Calculated properties

In experiments on undoped HfO2 (phase not stated), the band gap is 5.8 eV (approximate value). When the neutral oxygen self-interstitial (O_{i}) in ferroelectric orthorhombic HfO2 (periodic cell with 24 atoms) is calculated with HSE03, the computed maximum bandgap in the neighbourhood of the Fermi energy is 5.191 eV and the computed HOMO-LUMO gap is 5.191 eV.
We ran PBEsol on As2 Ba1 O1 Ti2 (space group P4/mmm) and found that its density of states within about 0.4 eV of the Fermi energy is 0.593 states/eV per atom.
When the (110) surface of Ni2InSn (space group Fm-3m) (6.7 Å film) is calculated with PBE, the ⟨dNN⟩ is 2.684 Å, the separation of the film's two opposite outermost atomic planes is 4.974 Å and the shortest interatomic distance d_min is 2.606 Å.
When W3SiC4 (space group P-43m) is calculated with PBE, the density of states within about 0.4 eV of the Fermi energy is 0.519 states/eV per atom, the highest zone-center phonon frequency of the computed cell is 725.4 1/cm and the E_mix (ref. SiC and WC, both F-43m) is 155.4 meV atom⁻¹.
We ran HSE06@PBE on the (100) surface of Ga2AlAsSb2 (space group Imm2) (6.4 Å film) and found that its computed minimum direct band gap is 0.904 eV.
We ran r2SCAN on a (11-20) slab of Al2 Ga1 P3 (space group P3m1) (5.8 Å slab) and found that its E_surf is 1.1 J m⁻².
We ran RPBE on YScAl2Ga2N6 (space group Pmm2) (remark: doubtful: it includes the strain energy of another functional's geometry) and found that its heat of formation is -0.9 eV/atom.
When Ag substituting for Ca (site 1 of 3) in CaZnO2 (space group P3m1) (1 in 12) is calculated with PBEsol, the total spin magnetic moment of the cell is 1 μ_B and the highest spin magnetic moment among all atomic sites is 0.297 μ_B.
When Al3 As4 Ga5 N3 Sb1 (space group P3m1) is calculated with SevenNet-0 (machine-learned potential), the elastic constant C44 is 17.57 GPa and the highest zone-center phonon frequency of the computed cell is 633.0 1/cm.
When a (10-11) slab of Cu4 Pt1 (space group R-3m) (9.1 Å slab) is calculated with revPBE (remark: doubtful: the k-mesh, or the interpolation on it, may be too coarse), the density of states within about 0.2 eV of the Fermi energy is 0.375 states/eV per atom.
When a (0001) slab of C40 NbSi2 (space group P6_422) (11.0 Å slab) is calculated with PBEsol, the density of states within about 0.2 eV of the Fermi energy is 0.752 states/eV per atom.
When Li1 Na1 O6 Ta2 (space group R3) is calculated with r2SCAN, the hole conductivity effective mass (directional harmonic mean) is 2.453 m_e.
When a neutral vacancy (v_{Si}) (site 1 of 2) in R8 Si (periodic cell with 32 atoms) is calculated with PBEsol, the average outward breathing displacement of the defect's nearest neighbours is -0.401 Å and the maximum atomic displacement in the host lattice is 1.140 Å.
When a neutral hydrogen interstitial (H_{i}) in S1 Se1 Ta1 (space group P6_3mc) (periodic cell with 24 atoms) is calculated with LDA, the density of states within about 0.4 eV of the Fermi energy is 0.535 states/eV per atom.
We ran rev-vdW-DF2 on a (100) slab of As1 Li1 Mg1 (space group P4/nmm) (9.8 Å slab) and found that its computed Eg is 0.0 eV.
We ran rev-vdW-DF2 on Bi3 Sb1 Te6 (space group Pm) and found that its computed Eg is 0.2 eV.
We ran LDA on a sheet of Mo2S3Se (space group P21/m) (2 layers) and found that its EA is 4.2 eV.
We ran HSE06 on the (110) surface of YScN2 (space group P4/mmm) (4.7 Å film) and found that its computed minimum direct band gap is 1.409 eV.
When Cd2 Mg1 Te4 Zn1 (space group I-4) is calculated with PBE, the bulk modulus B0 is 37 GPa.
When C1 I1 Y1 (space group C2/m) is calculated with r²SCAN+rVV10, the density of states within about 0.2 eV of the Fermi energy is 0.290 states/eV per atom.
We ran PET-OMat-S+D3(BJ) (machine-learned potential) on a (110) slab of chalcopyrite CuInSe2 (6.2 Å slab) and found that its E_surf is 0.5 J m⁻².
In the lab, undoped Ga1 In1 S3 (P61) shows a band gap of 2.73 eV (imaging spectroscopic ellipsometry). When selenium incorporated on the sulfur sublattice (Se_{S}) (site 1 of 2) in Ga1 In1 S3 (space group R32) (1 out of 18) is calculated with HSE06@PBE (remark: doubtful), the computed maximum bandgap in the neighbourhood of the Fermi energy is 1.308 eV and the computed HOMO-LUMO gap is 1.308 eV.
When As substituting for Ge (site 3 of 6) in SiGe (space group P3m1) (1 in 18) is calculated with LDA, the computed HOMO-LUMO gap is 0.000 eV.
We ran LDA on a (110) slab of Co1 Ni1 Pd2 (space group Pmmm) (4.3 Å slab) and found that its magnetization M is 0.8 μB/atom.
We ran PBEsol on K1 N1 Na1 P1 Pb1 (space group Pmm2) (remark: doubtful: it includes the strain energy of another functional's geometry) and found that its E_mix (ref. KNaPbN2 and KNaPbP2, both P-4m2) is 40.94 meV atom⁻¹.
We ran PET-OMAD-S (machine-learned potential) on Hf1 Se2 Si2 Zr1 (space group P4mm) (remark: doubtful: it relaxed to a cell whose proportions differ from the given one's by over 8%) and found that its highest zone-center phonon frequency of the computed cell is 358.7 1/cm.
When Br6 Ir1 Mn1 (space group C2/c) is calculated with HSE06, the highest spin magnetic moment among all atomic sites is 4.120 μ_B.
We ran PBE on a (0001) film of Sb (about 11 Å thick, with Bi for the outermost Sb) and found that its E_vac − E_VBM is 4.0 eV.
We ran PBEsol on the (11-20) surface of GaAl4PSb4 (space group R3m) (8.5 Å film) and found that its EA is 4.2 eV.
When Co2 Ni1 Ru1 Si8 (space group P2/m) is calculated with r2SCAN, the computed Eg is 0.0 eV.
We ran PBEsol on a (100) slab of MnP-type NiGe (8.0 Å slab) and found that its E_surf is 2.0 J m⁻².
We ran r²SCAN+rVV10 on Se1 Te1 W1 (space group P-3m1) and found that its computed maximum bandgap in the neighbourhood of the Fermi energy is 0.742 eV and its computed HOMO-LUMO gap is 0.742 eV.